DFT results

Within r2SCAN, Hf3Cu4Ga4 (Immm) is found to have a calculated energy gap of 0.00 eV. Sb2Te2S (R-3m) was studied in r2SCAN+rVV10, where its net spin moment equals 0.00 μB per atom. Within r2SCAN+rVV10, Hf2Zr2N3 (C2/m) is found to have a volume per atom of 13.4 Å³/atom. Interstitial Mg in rhombohedral LaAlO3 (R-3c) was studied in the study of a defect (r2SCAN, against HSE06's band edges, with one trapped carrier's self-interaction removed), where its ΔH_f of the defect at E_F = E_VBM + E_g/2 in its most favorable growth limit equals 3.99 eV and its interstitial formation energy at mid-gap (elemental reference) equals 3.68 eV. Within r2SCAN, the SrIr4Ge6(310) surface (I-42m) is found to have a surface energy γ of 1.31 J/m2. delafossite AgAlO2 (R-3m) was studied in HSE06, where its calculated energy gap equals 2.81 eV. When it is measured, the optical gap is 3.6 eV (powder, diffuse reflectance). Within r2SCAN, TiTa3 (Cmmm) is found to have a B_0 of 168 GPa. Ti2Sn (I4/mcm) was studied in r2SCAN, where its mass density equals 6.09 g cm⁻³, its energy relative to the most stable decomposition products equals 192 meV/atom, its crystal binding energy relative to isolated atoms equals 4.40 eV atom⁻¹ and its total DOS at the Fermi energy equals 0.38 per eV per atom. ordered Zr0.5Ti0.5Te2 (P2/m) was studied in rev-vdW-DF2, where its net spin moment equals 0.00 μB per atom. Within r2SCAN, TiFeGe2 (Pbam) is found to have a calculated energy gap of 0.00 eV. Within the study of a defect (r2SCAN, against HSE06's band edges), a tellurium atom occupying a tungsten lattice site (TeW) in Zn2WO4 (C2/c) is found to have a ΔH_f of the defect at E_F = E_VBM + E_g/2 in its most favorable growth limit of 5.15 eV and a defect formation energy at mid-gap on the lowest-energy site under the most favorable growth conditions of 5.15 eV. Within r2SCAN+rVV10, the (010) surface of HfGeTe4 (Cmc21) is found to have a CBM depth below vacuum (semi-local functional) of 4.22 eV and an IE (semilocal DFT) of 4.65 eV. Within r2SCAN, a single gallium impurity atom in Ni2Si3 (P63/mmc) is found to have a Ga solution enthalpy of -0.04 eV, an enthalpy of dissolution per Ga atom at saturation of 0.23 eV, a ΔV per Ga atom of 2.8 Å³ and a solute–vacancy binding energy of gallium of 0.07 eV. Dy3SiS2 (Immm) was studied in r2SCAN, where its mass density equals 7.18 g cm⁻³, its energy relative to the most stable decomposition products equals -3 meV/atom and its total DOS at the Fermi energy equals 0.25 per eV per atom. Sc5SnS4 (C2/m) was studied in r2SCAN, where its ΔE_f equals -1.77 eV atom⁻¹. AgCuP2S2 (P21/m) was studied in r2SCAN, where its ΔE_f equals -0.22 eV atom⁻¹.